DFT results

Task: estimate the SCAN+rVV10 result for GeSbTe3 (R3m).
Answer: near-Fermi-level density of states (DOS, window half-width ≈ 0.2 eV) 0.490 states/eV per atom

Q: What does PBEsol give for Sc₄As₃Te (Cmmm, No. 65)?
A: The incompressibility is 87 GPa.

Task: estimate the rSCAN result for intermetallic TiTaWAl (F-43m, No. 216).
Answer: V/N 16 Å3/atom

Q: What does r²SCAN give for ordered TiPtSi₀.₅Ge₀.₅ (P-4m2, No. 115)?
A: The Voigt–Reuss–Hill shear modulus is 72.20 GPa, the modulus of elasticity (Hill average) is 190.3 GPa, the highest Gamma-point phonon wavenumber of the calculated cell is 360.4 1/cm, the energy relative to the composition-weighted average of TiPtGe and TiPtSi in their F-43m forms is -1.258 meV/atom, the Poisson's ratio (Hill) is 0.318 and the longitudinal wave velocity of the polycrystalline aggregate is 5.351 km/s.

Q: What does r2SCAN50 give for Ga₅N₃O₃ (Pmm2, No. 25)?
A: The V/N is 12 Å3/atom.

Q: What does HSE06+D3(BJ) give for chromium iridium telluride (CrIrTe) (Cmcm, No. 63) (+2.4% shear strain between [010] and [001])?
A: The near-Fermi-level density of states (DOS, window half-width ≈ 0.2 eV) is 0.226 states/eV per atom, the strain-induced change in total energy is 1.925 meV/atom and the τ is 1.430 GPa.

Task: estimate the r²SCAN result for strontium indium aluminum germanide (SrInAlGe₂) (P3m1, No. 156).
Answer: near-Fermi-level density of states (DOS, window half-width ≈ 0.2 eV) 0.073 states/eV per atom

Q: What does optB88-vdW give for Na2ZnSiS4 (I-4)?
A: The theoretical energy gap is 3.1 eV.

Task: estimate the PBE0-1/3 result for NiZrF6 (Fm-3m) (-1.5% biaxial strain in the (001) plane).
Answer: total magnetic moment per atom 0.2 μB per atom

Q: What does r2SCAN+rVV10 give for SiP (R-3m, No. 166) (+1% biaxial strain in the (0001) plane)?
A: The V/N is 21 Å3/atom.
In experiments on unstrained SiP (Cmc21), the volume is 20.64 Å³/atom (293 K, diffraction).

Task: estimate the r²SCAN result for rhodium bismuth sulfide (RhBiS) (P2₁3, No. 198).
Answer: enthalpy of formation -0.5 eV/atom

Task: estimate the PBEsol result for MgTe (F-43m) (+2.25% shear strain between [001] and [110]).
Answer: strain-induced change in total energy 0.865 meV/atom and τ 0.370 GPa

Task: estimate the r2SCAN+D3(BJ) result for TaZr₂Se₄Te₂ (P3m1, No. 156).
Answer: enthalpy of formation -1.2 eV/atom

Task: estimate the HISS result for ordered RbCuTe₀.₅Se₀.₅ (Amm2, No. 38).
Answer: theoretical E_g^dir 2.844 eV

Task: estimate the HSEsol result for AgSn2 (Fm-3m) (+1.6% biaxial strain in the (111) plane).
Answer: theoretical energy gap 0.0 eV

Q: What does HSE06 give for chalcostibite CuSbS₂ (Pnma, No. 62) (+1.2% uniaxial strain along [100])?
A: The theoretical E_g^dir is 1.701 eV, the strain-induced change in total energy is 0.842 meV/atom and the σ (uniaxial, tension positive) is 1.061 GPa.
As measured, unstrained CuSbS2 (Pnma) has a smallest direct gap of 1.6 eV (300 K, optical absorption).